optB88-vdW run on monoclinic AgCu5Sn2 in Pm (remark: doubtful: it includes the strain energy of another functional's geometry) finished: E_f = 0.19 eV per atom
rev-vdW-DF2 run on orthorhombic WPtSe4 in Pmn21 finished: density of states N(E) averaged over approximately EF ± 0.4 eV = 0.551 states/eV per atom
PBE run on Ba2CuS3 in P-6, at 6 GPa finished: total magnetic moment per atom = 0.15 μ_B/atom
PBEsol run on orthorhombic Hf3SnO8 in Amm2 finished: theoretical band gap = 2.97 eV
PBEsol run on cubic BaFeO3 in Pm-3m finished: unit cell dimension a = 3.888 angstrom, mass per unit volume = 6.813 g/cc, mean nearest-neighbour (NN) spacing = 2.105 angstrom [experimental value: a = 3.97 Å (cubic perovskite, powder); BaFeO3 (perovskite type): density = 6.303 g/cm³ (X-ray cell volume)]
PET-OMat-S (machine-learned potential) run on trigonal ordered Ta0.375Nb0.625N in P3m1 finished: wavenumber of the lowest-lying optical phonon at the Brillouin zone centre (negative if imaginary) = 58.22 1/cm
HSE06@PBE run on GeSiO4 in I41md, +0.5% uniaxial strain along [110] finished: theoretical lowest direct bandgap = 4.983 eV
PBE run on BaSrTi2O6 in Fm-3m finished: unit cell dimension a = 7.979 angstrom, mass per unit volume = 5.449 g/cc, mean nearest-neighbour (NN) spacing = 2.160 angstrom, shortest O–neighbor distance in the first coordination shell = 1.995 angstrom, maximum distance from O to its first-shell neighbors = 1.995 angstrom
GFN1-xTB (tight binding) run on tetragonal SnBi2Te4 in I-4m2, -0.5% uniaxial strain along [001] finished: atomic volume = 30.2 Å^3/atom
PBEsol run on monoclinic PbSi3C2Ge2 in Cm, +1% biaxial strain in the (001) plane finished: unit cell dimension a = 11.07 angstrom, b-axis lattice constant = 3.111 angstrom, length of lattice vector c = 8.572 angstrom, mass per unit volume = 5.278 g/cc, mean nearest-neighbour (NN) spacing = 2.105 angstrom, shortest Si–neighbor distance in the first coordination shell = 1.846 angstrom
PET-OMat-S (machine-learned potential) run on SiGe in R-3m, +2% biaxial strain in the (10-10) plane (remark: without LO-TO splitting) finished: top zone-centre optical mode = 462 1/cm [experimental value: Si0.5Ge0.5 (diamond-type random alloy, Fd-3m): highest zone-centre phonon = 490 cm⁻¹ (film, 300 K, Raman scattering)]
PBEsol run on cubic Cs2HgBiF6 in Fm-3m, at 2 GPa finished: atomic volume = 20.9 Å^3/atom
PBEsol run on hexagonal LiBaBi in P-6m2 finished: bulk modulus B0 = 29 GPa
PET-MAD-S 1.6+D3(BJ) (machine-learned potential) run on orthorhombic CrO3 in Ama2, +0.8% biaxial strain in the (010) plane finished: atomic volume = 14.0 Å^3/atom [experimental value: unstrained CrO3 (Ama2): volume = 14.71 Å³/atom (diffraction)]
PBE run on orthorhombic Ga2InN3 in Immm finished: mass per unit volume = 7.508 g/cc, mean nearest-neighbour (NN) spacing = 2.140 angstrom, unit cell dimension a = 3.114 angstrom, b-axis lattice constant = 4.470 angstrom, length of lattice vector c = 9.414 angstrom, mean bond length between the Ga site and its 6 nearest neighbours = 2.188 angstrom
MACE-MPA-0 (machine-learned potential) run on monoclinic PtRu3GeSi3 in Pm finished: bulk modulus B0 = 192 GPa
optB88-vdW run on monoclinic NbMoS4 in Pm finished: atomic volume = 19.0 Å^3/atom
LDA run on orthorhombic TiTa in Cmmm, -1% biaxial strain in the (010) plane (remark: doubtful: it includes the strain energy of another functional's geometry) finished: ΔE vs. the undeformed cell = -8.132 meV atom⁻¹
r²SCAN run on monoclinic Sn3Si2GeO12 in P2, at 10 GPa finished: theoretical lowest direct bandgap = 2.722 eV
PBE+rVV10L run on BiSbTe3, nanosheet, +0.8% biaxial strain in its plane finished: ionisation energy = 5.16 eV
r²SCAN run on orthorhombic ordered Mo0.5W0.5O3 in Amm2, -0.8% biaxial strain in the (001) plane finished: theoretical band gap = 1.78 eV
r²SCAN run on hexagonal Pd2CuPb in P-6m2, at 4 GPa finished: density of states N(E) averaged over approximately EF ± 0.2 eV = 0.520 states/eV per atom
rigid-ion Morse (force field) run on monoclinic ordered Mg0.125Zn0.875O in Pm, -0.5% uniaxial strain along [001] finished: atomic volume = 11.7 Å^3/atom
r²SCAN run on orthorhombic Na2MnOF4 in Cmc21 finished: total magnetic moment per atom = 0.38 μ_B/atom
r²SCAN run on 8H-SiC, -1.5% uniaxial strain along [0001] finished: unit cell dimension a = 3.083 angstrom, length of lattice vector c = 19.84 angstrom, mass per unit volume = 3.262 g/cc, mean nearest-neighbour (NN) spacing = 1.869 angstrom, shortest C–neighbor distance in the first coordination shell = 1.867 angstrom, maximum distance from C to its first-shell neighbors = 1.883 angstrom [experimental value: unstrained SiC (6H, P63mc): density = 3.211 g/cm³ (theoretical full density); unstrained SiC (8H, P63mc): a = 3.078, c = 20.108 Å]
PBE run on monoclinic Hf4PtZn in C2/m finished: wavenumber of the lowest-lying optical phonon at the Brillouin zone centre (negative if imaginary) = 38.49 1/cm
rigid-ion Morse (force field) run on cubic ordered Mg0.75Zn0.25O in P-43m, -1.5% biaxial strain in the (001) plane, other dimensions held finished: ΔE vs. the undeformed cell = 4.643 meV atom⁻¹, ⟨σ∥⟩ (tension positive) = -4.273 GPa
PBE run on tetragonal RbCa2AsSe in I-4m2 finished: atomic volume = 41.1 Å^3/atom
PBE+D3(BJ) run on hexagonal InAlSe3 in P63/mmc finished: wavenumber of the lowest-lying optical phonon at the Brillouin zone centre (negative if imaginary) = -87.57 1/cm
PBEsol run on Sc2TiAlO6 in Fm-3m finished: atomic volume = 10.2 Å^3/atom
r2SCAN+D3(BJ) run on monoclinic AlB2N2P in Cm, +1% biaxial strain in the (001) plane finished: atomic volume = 11.4 Å^3/atom
SevenNet-l3i5 (machine-learned potential) run on tetragonal Ruddlesden–Popper La4Ni3O10, +1% uniaxial strain along [001] finished: ΔE vs. the undeformed cell = 0.582 meV atom⁻¹, tension-positive uniaxial stress = 1.457 GPa